Benchmark for PbMoP2O8 (C2/c)

Volume
- lab: 13.36 Å³/atom (diffraction)
- calculated, r2SCAN+U: 13.57 Å³/atom